| compound | symmetry | system | theory | remark | result | expt. |
|---|---|---|---|---|---|---|
| monoclinic HfTaNbWSi₂ | No. 8 | - | SCAN+rVV10 | - | density of states within about 0.4 eV of the Fermi level 0.595 states/eV per atom | - |
| tetragonal ordered Cd₀.₅Zn₀.₅Te | No. 115 | +3% strain along the [110] axis, no transverse cell relaxation | PBEsol | - | hole mass (harmonic mean over directions) 0.144 m_e; median energy of the optical transitions 3.950 eV; energy relative to the unstrained cell 4.646 meV/atom; uniaxial stress, positive in tension 1.747 GPa | - |
| Cd3Pb3Se2Te4 | Cm | - | HSE06 | - | density 6.517 g/cm³; mean distance to the nearest neighbour 2.793 Å; lattice constant a 20.66 Å; lattice constant b 4.502 Å; lattice constant c 9.575 Å; β of the conventional cell 111.4 ° | - |
| δ-GaSe | - | - | r2SCAN+D3(BJ) | - | shear modulus (Hill average) 19.62 GPa; Young's modulus (Hill average) 48.68 GPa; elastic constant C11 103.7 GPa; elastic constant C12 27.04 GPa; elastic constant C13 9.21 GPa | - |
| rhombohedral Sn₂GeTe₆ | No. 148 | - | rev-vdW-DF2 | - | volume 30.1 Å³/atom | - |
| Li2Si3O7 | Pbcm | +0.8% uniaxial strain along [100] | rigid-ion Morse (force field) | - | energy relative to the unstrained cell 0.183 meV/atom; uniaxial stress, positive in tension 0.600 GPa | - |
| Na4TaNb3N8 | P-4 | - | SevenNet-l3i5 (machine-learned potential) | - | shear modulus (Hill average) 30.63 GPa; Young's modulus (Hill average) 80.00 GPa; elastic constant C11 107.3 GPa; elastic constant C12 44.46 GPa; elastic constant C13 55.81 GPa; elastic constant C33 91.72 GPa | - |
| tetragonal ordered Sn₀.₈Ge₀.₂Te | No. 139 | +3% [001] uniaxial strain | MS0 | - | calculated band gap 0.00 eV | - |
| MnSiN2 | P63/mmc | on the lattice of MnCN2 | r2SCAN | - | magnetic moment 0.84 μB/atom | - |
| α-Bi2O3 | P21/c | +2% uniaxial strain along [100] | HLE16 | - | calculated smallest direct gap 3.362 eV | unstrained Bi2O3 (β, tetragonal, P-421c): band gap 2.58 eV |
| rhombohedral Cs₃In₃As₂ | No. 166 | - | r2SCAN | doubtful: the average over energy may be far from the value at the Fermi level itself, and can even change the other way | density of states within about 0.2 eV of the Fermi level 1.150 states/eV per atom | - |
| monoclinic PtCu₅ | No. 12 | - | SevenNet-0 (machine-learned potential) | - | lowest optical phonon at the zone centre (negative if imaginary) 80.93 cm⁻¹ | - |
| RuRhCo2Al4 | I4/mmm | - | BEEF-vdW | - | elastic constant C33 333.3 GPa; elastic constant C44 125.5 GPa; Poisson's ratio (Hill average) 0.237; longitudinal speed of sound in a polycrystal 6.969 km/s; transverse speed of sound in a polycrystal 4.091 km/s; elastic Debye temperature 579.2 K | - |
| tetragonal TaRhAl₅ | No. 123 | - | rSCAN | - | volume 16.0 Å³/atom | - |
| CuAuSn | I4/mmm | +1.2% uniaxial strain along [100] | r2SCAN | - | lattice constant c 12.72 Å; density 11.55 g/cm³; mean distance to the nearest neighbour 2.681 Å; shortest distance from Au to its first shell of neighbours 2.643 Å; longest distance from Au to its first shell of neighbours 2.942 Å; mean transverse strain -0.380 % | - |
| monoclinic NiGe | No. 12 | - | BEEF-vdW | - | density of states within about 0.2 eV of the Fermi level 0.389 states/eV per atom | - |
| h-BN | No. 194 | -1.2% [11̄00] uniaxial strain | LDA | - | volume 8.7 Å³/atom | unstrained BN (P63/mmc): volume 9.04 Å³/atom (diffraction) |
| tetragonal CClN | No. 107 | - | r2SCAN+D4 | doubtful: it includes the strain energy of another functional's geometry | formation energy 0.30 eV/atom | - |
| rhombohedral ordered Cs₀.₅Rb₀.₅O₄Br₀.₅Cl₀.₅ | No. 160 | - | vdW-DF | - | electron effective mass 1.32 m_e | - |
| monoclinic PtPd₂Zn₆ | No. 12 | (001)-plane biaxial strain: -1.5% | PBEsol | - | volume 13.7 Å³/atom | - |
| rhombohedral ordered In₂.₅Al₀.₅Sb₀.₅P₃.₅ | No. 160 | - | PBEsol | - | volume 25.4 Å³/atom | - |
| La4Cd4SiGe3 | C2 | - | HSE12 | - | density of states within about 0.4 eV of the Fermi level 0.345 states/eV per atom | - |
| A15 Nb3Ge | Pm-3n | -1.5% biaxial strain in the (111) plane | WC | doubtful: the cells may differ in a second way, such as a distortion that only some of them made, so their differences needn't come from the stated change | density of states within about 0.2 eV of the Fermi level 1.276 states/eV per atom | - |
| YZnIn2 | P4/nmm | - | r2SCAN | - | density of states within about 0.2 eV of the Fermi level 0.388 states/eV per atom | - |